| crystal | space group | system | theory | remark | result | experimental value |
|---|---|---|---|---|---|---|
| CdZn4Se5 | I-4m2 | - | PBE+D3(BJ) | - | computed band gap E_g 1.2 eV | Cd0.2Zn0.8Se (alloy, zincblende, F-43m): band gap = 2.37 eV (film, 300 K, spectroscopic ellipsometry) |
| Mn2O5Sr2 | Pbam | (010)-plane biaxial strain: -0.75% | PBE+U | not the ground state | net magnetization 0.9 Bohr magnetons per atom | - |
| Z phase (CrNNb) | - | (001)-plane biaxial strain: -1.5% | DFT (PBE) | - | lowest zone-center optical phonon frequency (negative if imaginary) 138.7 cm^-1 | - |
| AuPt | P-6m2 | (0001)-plane biaxial strain: +2.25% | EAM (force field) | doubtful: it relaxed to a cell whose proportions differ from the given one's by over 8% | lowest zone-center optical phonon frequency (negative if imaginary) 72.32 cm^-1 | - |
| stannous telluride (SnTe) | - | freestanding sheet, ε_yy = +1.5%, other strain components zero, y in-plane and ⊥ shortest lattice vector | DFT (PBE) | doubtful: the k-points may have missed a band edge, or a crossing of bands | ionization potential 4.2 eV | - |
| CuFeY | Imma | - | DFT (PBE) | - | net magnetization 0.4 Bohr magnetons per atom | - |
| PdS4Se2Ta2 | - | freestanding sheet | SevenNet-l3i5 (machine-learned potential) | - | formation enthalpy -0.8 eV/atom | - |
| AlCoO6Y2 | P-6m2 | - | DFT (PBEsol) | not the ground state | density of states within about 0.2 eV of the Fermi energy 0.390 states/eV per atom; spin polarization near E_F -84.56 %; largest local spin magnetic moment μ_spin 1.468 μ_B | - |